DFT results

We ran r2SCAN meta-GGA on Ge2PbSSe2 [Imm2, orthorhombic] and found that its crystal density is 6.004 g cm⁻³, its mean nearest-neighbour (NN) spacing is 2.656 Å, its a is 3.939 Å, its unit-cell edge length b is 5.754 Å, its unit-cell parameter c is 13.24 Å and its average Pb-site bond length (6 nearest neighbors) is 3.064 Å. We ran BEEF-vdW on BaCr4O8Sr [P-31m, trigonal] and found that its density of states within about 0.4 eV of the Fermi energy is 0.429 states/eV per atom, its spin polarization around the Fermi energy is 96.41 % and its maximum local spin moment is 2.756 Bohr magnetons. We ran DFT (PBEsol) on S8TaVW2 [Imm2, orthorhombic] (remark: doubtful: it includes the strain energy of another functional's geometry) and found that its formation enthalpy is -1.03 eV per atom. When BiLiSr [P-6m2, hexagonal] is calculated with MS-PBEl, the formation enthalpy is -0.76 eV per atom. When NiPdSr2 [P6_3/mmc, hexagonal] is calculated with r2SCAN meta-GGA, the formation enthalpy is -0.29 eV per atom. We ran EAM (force field) on sigma-Ta2Al [P42/mnm] (-0.5% uniaxial strain along [100]) and found that its cell volume per atom is 18.1 A^3/atom. We ran DFT (PBEsol) on Ta2VMn3 [P63/mmc] and found that its cell volume per atom is 13.3 A^3/atom. We ran r2SCAN meta-GGA on MgTe6Zn5 [P3m1, trigonal] and found that its formation enthalpy is -0.63 eV per atom. When MoNb3Ru2 [P4/mmm, tetragonal] is calculated with SevenNet-0 (machine-learned potential), the formation enthalpy is -0.21 eV per atom. When Ga4AlInN6 [R3] (+2% biaxial strain in the (11-20) plane) is calculated with DFT (PBEsol), the calculated energy band gap is 1.44 eV. When Cr2N4TiV [Pmmm, orthorhombic] is calculated with DFT-LDA, the net magnetization is 0.50 Bohr magnetons per atom. We ran mBEEF on americium oxychloride (AmOCl) [P4/nmm, tetragonal] (uniaxially strained by +2.25% along [110], zero transverse strain) and found that its maximum local spin moment is 6.145 Bohr magnetons. When Co3FeSc2 [R-3m, rhombohedral] ((0001) biaxial strain, ε = +1.6%) is calculated with DFT (PBEsol) (remark: doubtful), the unit-cell parameter c is 11.31 Å and the lattice strain Δd/d0 of the (0001) planes is -0.835 %. We ran r2SCAN-L on Ni4PtZn [Cmmm, orthorhombic] (AFM stacking of FM (001) layers) and found that its net magnetization is 0.00 Bohr magnetons per atom. When Ba2O5Sc2 [P4/mmm, tetragonal] is calculated with HSE06 hybrid DFT, the a is 4.139 Å, the unit-cell parameter c is 8.232 Å, the crystal density is 5.234 g cm⁻³ and the mean nearest-neighbour (NN) spacing is 2.219 Å. When S6SeSn4Te [Pm, monoclinic] is calculated with DFT-LDA, the density of states within about 0.4 eV of the Fermi energy is 0.282 states/eV per atom. We ran AM05 on Sn2Te [P6_3/mmc, hexagonal] (remark: doubtful) and found that its density of states within about 0.2 eV of the Fermi energy is 0.552 states/eV per atom. We ran DFT (PBEsol) on Sc4TaNbCo6 [I4/mmm] and found that its net magnetization is 0.27 Bohr magnetons per atom. When AuCoNa2O4 [Pm, monoclinic] (P = 6 GPa) is calculated with DD-r2SCANH, the maximum local spin moment is 1.803 Bohr magnetons. When CoV [Pm-3m, cubic] (ε_[111] = -1.5%, uniaxial) is calculated with r2SCAN+SOC, the net magnetization is 0.98 Bohr magnetons per atom. We ran DFT (PBEsol) on CaO4Sr3 [Pm-3m, cubic] and found that its effective mass of electrons is 0.52 m_e. We ran SevenNet-0 (machine-learned potential) on AlCoFeGaNi2Zr2 [Pmm2, orthorhombic] and found that its cell volume per atom is 14.1 A^3/atom. When GaHf4In [C2/m, monoclinic] is calculated with DFT (PBEsol) (remark: doubtful: the average over energy may be far from the value at the Fermi level itself, and can even change the other way), the density of states within about 0.2 eV of the Fermi energy is 0.594 states/eV per atom. When hafnium dioxide (HfO2) [Pbcn, orthorhombic] (ε_[001] = -0.75%, uniaxial) is calculated with HSE06 hybrid DFT, the effective mass of electrons is 0.94 m_e. Experimentally, NbS (P63/mmc) has a volume of 15.42 Å³/atom (diffraction). We ran PET-MAD-S 1.6 (machine-learned potential) on NiAs-type niobium monosulfide and found that its cell volume per atom is 15.7 A^3/atom. We ran HSE06 hybrid DFT on CaGePd3 [Imma, orthorhombic] (keeping the BaPd3Ge lattice) and found that its calculated energy band gap is 0.00 eV. We ran PBEsol+DMFT on RuCo5Cu2 [Immm] (+4.5% shear strain between [001] and [100]) and found that its highest long-lived on-site d-electron moment in the paramagnetic (PM) phase is 1.036 Bohr magnetons, its max. d-shell μ_inst is 1.689 Bohr magnetons and its quasiparticle mass enhancement factor m*/mb is 2.553. When La4AsPTe2 [Pmm2] (-1% biaxial strain in the (001) plane) is calculated with DFT (PBEsol), the cell volume per atom is 29.7 A^3/atom. We ran r2SCAN+rVV10 on vanadium disulfide (VS2) [P-3m1, trigonal] (keeping the SeS2 lattice) and found that its density of states within about 0.2 eV of the Fermi energy is 0.702 states/eV per atom, its ⟨vF⟩ is 1.389 10⁵ m/s, its spin polarization around the Fermi energy is 92.63 % and its maximum local spin moment is 1.342 Bohr magnetons. In experiments on Si (Fd-3m), the hole mass is 0.52 m_e (density-of-states, heavy and light bands, split-off band excluded). In experiments on Si (phase not stated), the smallest direct gap is 3.4 eV (4.2 K, at the Γ point). We ran sX-LDA on hexagonal diamond silicon [P6_3/mmc, hexagonal] and found that its calculated minimum direct energy gap is 1.276 eV and its hole conductivity effective mass (directional harmonic mean) is 0.253 m_e. When CuIO2Sr2 [R-3m, rhombohedral] is calculated with WC, the cell volume per atom is 23.4 A^3/atom. In the lab, Xe (solid, Fm-3m) shows a refractive index of 1.443 (at 546.1 nm, solid at the triple point). We ran r2SCAN+D3(BJ) on xenon (Xe) [Im-3m, cubic] and found that its strong-absorption onset (α = 10 μm⁻¹) is 7.654 eV, its optical reflectivity at a wavelength of 589 nm is 4.536 %, its index of refraction at 589 nm is 1.541, its k (589 nm) is 0.000, its index of refraction at 193 nm is 1.787 and its k (193 nm) is 0.000.